formula & symmetry & method & result & experimental value \\
\hline
MoB-type tungsten monoboride & - & DFT-LDA & bulk modulus B$_{0}$ 376 GPa & bulk modulus = 381 GPa (powder, radial X-ray diffraction in a diamond anvil cell to 36 GPa) \\
La4Ga6O15 & Ima2 & r2SCANh & total magnetic moment per atom 0.00 Bohr magnetons per atom & - \\